Simulation summary

Within HSE06, VGa in Cmcm (-1.5% biaxial strain in the (001) plane) is found to have an average volume per atom of 13.7 Å³/atom.

Within PET-MAD-S 1.6 (machine-learned potential), CdZnSSe in P3m1 (-1.6% biaxial strain in the (0001) plane) is found to have an average volume per atom of 23.6 Å³/atom.

Experiment gives unstrained WP2 (Cmc21) a volume of 14.64 Å³/atom (diffraction). Within MS-B86bl, beta-WP2 ((001) biaxial strain, ε = -2%) is found to have an average volume per atom of 14.3 Å³/atom.

Within PBEsol, GaNi2Ti3 in P4/mmm is found to have an average volume per atom of 13.8 Å³/atom.